First-principles data

Ba5Ge2Bi (I4/mcm, no. 140), neutral Ba self-interstitial, 32-atom supercell, referenced to the pure elements by HSE06 (remark: doubtful: it includes the strain energy of another functional's geometry) => defect formation energy 2.1 eV
Y3GeC(100) (Cmcm, no. 63), 3.7 Å thick layer by r²SCAN+SOC (remark: doubtful: the cells may differ in a second way, such as a distortion that only some of them made, so their differences needn't come from the stated change) => workfunction 2.7 eV
In4GaAs3Sb2 (Cm, no. 8), neutral In vacancy (site 1 of 4), simulation box of 30 atoms by HSE06 => theoretical HOMO-LUMO energy gap ΔEHL 0.000 eV
barium iridium gallium oxide BaIrGaO6 (P312, no. 149), (11-20) surface, 7.8 Å thick layer by LDA => valence band maximum below the vacuum level 5.9 eV
In3P2As (Pmm2, no. 25) by PBEsol => atomic volume 26 Å³ per atom
B2 YIn (Pm-3m), Ta substituting for Y, 1 in 16 by rMS-RPBEl => density of electronic states g(E) within roughly 0.4 eV on either side of the Fermi level 0.674 states/eV per atom
YPd4Sb2 (P42/mnm) by r2SCAN => lattice parameter a 7.881 Å, lattice parameter c 4.326 Å, calculated density 9.369 g/cc, average distance from each atom to its closest neighbor 2.737 Å, shortest interatomic distance 2.668 Å
intermetallic SrMgPt2Sn(100) (I-4m2, no. 119), 6.5 Å thick layer by PBEsol => surface formation energy 1.0 J/m2
Sr2Zn3As2O2 (I4/mmm), (100) surface, 4.1 Å film by vdW-DF-C09 => CBM depth below vacuum 2.3 eV
titanium tungsten tantalum carbide Ti2WTa2C5 (R3m, no. 160), neutral C vacancy (next to 3 Ti and 3 W), simulation box of 40 atoms by r2SCAN => density of electronic states g(E) within roughly 0.4 eV on either side of the Fermi level 0.320 states/eV per atom
magnesium silver chloride MgAgCl3 (P2_1/m, no. 11), (010) surface, 13.0 Å thick layer by BEEF-vdW => valence band maximum below the vacuum level 6.9 eV
barium indium oxide BaIn2O4 (P2_1/m, no. 11) by HSE06 => theoretical widest DOS gap near the Fermi level EF 3.705 eV, theoretical HOMO-LUMO energy gap ΔEHL 3.705 eV [experiment: BaIn2O4 (monoclinic, P21/c): band gap = 2.8 eV (powder, diffuse reflectance)]
Zr2TaSe5Te (Cm) by r²SCAN+D3(BJ) => atomic volume 25 Å³ per atom
Mg4Ni5Sn6 (Cm) by rev-vdW-DF2 => density of electronic states g(E) within roughly 0.4 eV on either side of the Fermi level 0.464 states/eV per atom
wolframite-type scandium tantalate, Lu-for-Ta substitution, 1/4 substitution by PBEsol => net spin magnetic moment per cell 2 μ_B, largest local magnetic moment (spin contribution) 0.281 μ_B
Rb2PoCl6 (I4/m, no. 87) by BEEF-vdW (remark: doubtful: it includes the strain energy of another functional's geometry) => formation energy per atom -1.5 eV per atom
In4Se3S2 (C2/m, no. 12), Sb-for-Se substitution (5-fold site), Sb doping level: 16.7% by optB86b-vdW => density of electronic states g(E) within roughly 0.4 eV on either side of the Fermi level 0.237 states/eV per atom
Cs2HOCl (P21/m) by WC => atomic volume 27 Å³ per atom
magnesium cadmium telluride MgCd5Te6 (P-4m2, no. 115), P-for-Te substitution (site 1 of 3), 1/12 substitution by HSE06 (remark: doubtful) => net spin magnetic moment per cell 0.250 μ_B, largest local magnetic moment (spin contribution) 0.046 μ_B
W6SeS3 (Amm2, no. 38) by optB88-vdW (remark: doubtful: it includes the strain energy of another functional's geometry) => formation energy per atom -0.1 eV per atom
InAl2P2Sb (Imm2, no. 44) by PET-OMat-S (machine-learned potential) (remark: without LO-TO splitting) => highest phonon wavenumber at q = 0 (without LO–TO splitting) 391 1/cm
chromium tin sulfide Cr4SnS8 (F-43m, no. 216), (001) surface, 10.0 Å thick layer by HSE06 => theoretical bandgap 0.8 eV
scandium iridium indium oxide Sc2IrInO8 (Cmmm, no. 65) by r2SCAN => density of electronic states g(E) within roughly 0.4 eV on either side of the Fermi level 0.407 states/eV per atom
Sr2TeBr2 (R-3m, no. 166) by rVV10 => atomic volume 37 Å³ per atom